Simulation summary

Compound & Symmetry & Case & Functional & Calculated smallest direct gap [eV] & lab value \\
\hline
cubic MgO₂ & Pa3̄ & - & mBEEF & 5.270 & MgO2 (Pa-3): optical gap = 4.41 eV (nanostructure, UV-Vis absorption) \\
monoclinic AlGa₃SeTe₅(010) & Cm & 8.3 Å slab & HISS & 2.367 & - \\
GaNaK₂As₂ & - & (010) thin film, approximately 7 Å thick, with Rb on the outermost K sites & HSE06 hybrid DFT & 1.036 & - \\
Sc2InN3 & Pmmn & (010) surface, 9.1 Å film & HSE06 hybrid DFT & 2.518 & - \\
trigonal Cs₃ClBr₂ & P3̄m1 & - & HSE06 hybrid DFT & 5.535 & - \\
tetragonal Zn₂HgTe₃(100) & I4̄m2 & 8.8 Å slab & HSE12 & 2.197 & - \\
BaSn2O3 & Imma & (001) surface, 15.4 Å film & HSE12 & 1.969 & - \\
tetragonal HgLi₂SiSe₄(100) & I4̄2m & 14.3 Å slab & HSE06 hybrid DFT & 1.691 & - \\